DFT results

Task: estimate the hybrid DFT (HSE06) result for orthorhombic GdTeI (space group Pmmn).
Answer: computed minimum direct energy gap 2.27 eV and computed E<sub>g</sub> (with SOC) 1.98 eV

Q: What does HSE06+D3 give for monoclinic ZnC<sub>4</sub>O<sub>4</sub>N<sub>6</sub>H<sub>10</sub>Cl<sub>2</sub> (space group P2<sub>1</sub>/c)?
A: The computed minimum direct energy gap is 6.39 eV, the mass per unit volume is 2.07 g/cc and the E<sub>hull</sub> (compound itself excluded from the hull) is 21 meV/atom.

Task: estimate the DFT (r2SCAN) result for rhombohedral LiBe<sub>4</sub>P<sub>3</sub> (space group R-3m).
Answer: computed minimum direct energy gap 2.36 eV

Q: What does hybrid DFT (HSE06) give for tetragonal AgCdInSe<sub>3</sub> (space group I-42d)?
A: The computed minimum direct energy gap is 1.05 eV.

Q: What does hybrid DFT (HSE06) give for tetragonal GaTiTaO<sub>6</sub> (space group P4<sub>2</sub>nm)?
A: The computed minimum direct energy gap is 3.56 eV, the computed E<sub>g</sub> (with SOC) is 3.56 eV, the mass per unit volume is 6.84 g/cc and the E<sub>hull</sub> (compound itself excluded from the hull) is 34 meV/atom.

Task: estimate the hybrid DFT (HSE06) result for perovskite GdScO<sub>3</sub>.
Answer: computed minimum direct energy gap 6.18 eV

Task: estimate the hybrid DFT (HSE06) result for KNd2CuS4 (space group Cmcm) (remark: 4f levels left out).
Answer: computed minimum direct energy gap 1.86 eV and computed E<sub>g</sub> (with SOC) 1.74 eV

Task: estimate the hybrid DFT (HSE06) result for orthorhombic TlTaS<sub>3</sub> (space group Pnma).
Answer: computed minimum direct energy gap 0.94 eV and computed E<sub>g</sub> (with SOC) 0.93 eV
In the lab, it shows an optical gap of 0.78 eV (at an unstated temperature) and a band gap of 0.78 eV (chain structure of edge-sharing double octahedra, powder, optical measurement).

Q: What does hybrid DFT (HSE06) give for BaB2Se6 (space group Cmce)?
A: The computed minimum direct energy gap is 2.63 eV and the computed E<sub>g</sub> (with SOC) is 2.61 eV.

Q: What does hybrid DFT (HSE06) give for tetragonal LiAgI<sub>2</sub> (space group I-42d)?
A: The computed minimum direct energy gap is 3.73 eV and the computed E<sub>g</sub> (with SOC) is 3.45 eV.

Q: What does B3LYP give for tetragonal PbTiO<sub>3</sub>?
A: The computed minimum direct energy gap is 4.40 eV and the mass per unit volume is 6.97 g/cc.
In the lab, it shows a density of 7.9 g/cm³ (single crystal).

Q: What does hybrid DFT (HSE06) give for tetragonal CaC<sub>2</sub> (space group I4/mmm)?
A: The computed minimum direct energy gap is 3.70 eV.

Q: What does hybrid DFT (HSE06) give for Mg3SeS2 (space group P-3m1)?
A: The computed minimum direct energy gap is 3.88 eV and the computed E<sub>g</sub> (with SOC) is 2.80 eV.

Task: estimate the r²SCAN+U result for CeNiO₆Te (space group No. 102).
Answer: computed minimum direct energy gap 2.09 eV

Q: What does hybrid DFT (HSE06) give for Ca3Mo2O7 (space group Cmc21)?
A: The computed minimum direct energy gap is 1.69 eV, the mass per unit volume is 4.67 g/cc and the E<sub>hull</sub> (compound itself excluded from the hull) is 34 meV/atom.

Task: estimate the hybrid DFT (HSE06) result for monoclinic Li<sub>2</sub>ZnGeO<sub>4</sub> (space group Pc).
Answer: computed minimum direct energy gap 5.10 eV, computed E<sub>g</sub> (with SOC) 5.09 eV, mass per unit volume 4.12 g/cc and E<sub>hull</sub> (compound itself excluded from the hull) -36 meV/atom

Q: What does r²SCAN+rVV10 give for monoclinic SiTeS (space group P2<sub>1</sub>/c)?
A: The computed minimum direct energy gap is 2.23 eV.

Q: What does r²SCAN0 give for cubic MgSc<sub>2</sub>O<sub>4</sub> (space group Fd-3m)?
A: The computed minimum direct energy gap is 6.91 eV, the mass per unit volume is 3.58 g/cc and the E<sub>hull</sub> (compound itself excluded from the hull) is 50 meV/atom.

Q: What does hybrid DFT (HSE06) give for Ho2PoS2 (space group Immm) (remark: 4f levels left out)?
A: The computed minimum direct energy gap is 2.47 eV and the computed E<sub>g</sub> (with SOC) is 1.81 eV.

Task: estimate the r²SCANh result for monoclinic As<sub>2</sub>Te<sub>2</sub>S (space group P2<sub>1</sub>/c).
Answer: computed minimum direct energy gap 2.03 eV, mass per unit volume 4.75 g/cc and E<sub>hull</sub> (compound itself excluded from the hull) 12 meV/atom

Task: estimate the hybrid DFT (HSE06) result for trigonal BiGeTe<sub>3</sub> (space group P-31m).
Answer: computed minimum direct energy gap 1.01 eV

Q: What does hybrid DFT (HSE06) give for monoclinic La<sub>2</sub>W<sub>3</sub>O<sub>12</sub> (space group C2/c)?
A: The computed minimum direct energy gap is 5.43 eV and the computed E<sub>g</sub> (with SOC) is 5.33 eV.

Q: What does hybrid DFT (HSE06) give for orthorhombic SrPbO3 (space group Pnma)?
A: The computed minimum direct energy gap is 1.41 eV, the mass per unit volume is 7.82 g/cc and the E<sub>hull</sub> (compound itself excluded from the hull) is -8 meV/atom.
Experiment gives it a band gap of 1.76 eV (optical) and a density of 7.828 g/cm³ (perovskite, from unit-cell volume).

Q: What does hybrid DFT (HSE06) give for Na2Cr2O7 (space group P-1)?
A: The computed minimum direct energy gap is 4.10 eV.

Task: estimate the hybrid DFT (HSE06) result for zinc blende BeSe.
Answer: computed minimum direct energy gap 5.43 eV and mass per unit volume 4.28 g/cc
Experimentally, it has a smallest direct gap of 5.5 eV (zincblende, direct gap at zone centre) and a density of 4.315 g/cm³ (sphalerite).

Q: What does hybrid DFT (HSE06) give for tetragonal CuMg<sub>2</sub>InSe<sub>4</sub> (space group I-42m)?
A: The computed minimum direct energy gap is 1.90 eV.

Q: What does hybrid DFT (HSE06) give for orthorhombic MgSnAsP (space group I2<sub>1</sub>2<sub>1</sub>2<sub>1</sub>)?
A: The computed minimum direct energy gap is 1.67 eV and the computed E<sub>g</sub> (with SOC) is 1.62 eV.

Task: estimate the hybrid DFT (HSE06) result for TbBi2O4Br (space group P4/mmm) (remark: 4f levels left out).
Answer: computed minimum direct energy gap 2.82 eV and computed E<sub>g</sub> (with SOC) 2.06 eV

Task: estimate the r²SCAN+rVV10 result for monoclinic Tl<sub>2</sub>TiS<sub>3</sub> (space group C2/c).
Answer: computed minimum direct energy gap 1.21 eV

Task: estimate the hybrid DFT (HSE06) result for trigonal HgCdS<sub>2</sub> (space group P3m1).
Answer: computed minimum direct energy gap 1.18 eV and computed E<sub>g</sub> (with SOC) 1.16 eV

Q: What does r²SCANh give for Mn5O8 (space group C2/m)?
A: The computed minimum direct energy gap is 2.13 eV, the mass per unit volume is 4.99 g/cc and the E<sub>hull</sub> (compound itself excluded from the hull) is 3 meV/atom.
In experiments on it, the density is 4.85 g/cm³ (monoclinic, 293 K).

Task: estimate the hybrid DFT (HSE06) result for orthorhombic CsPrHgSe<sub>3</sub> (space group Cmcm) (remark: 4f levels left out).
Answer: computed minimum direct energy gap 2.26 eV and computed E<sub>g</sub> (with SOC) 2.14 eV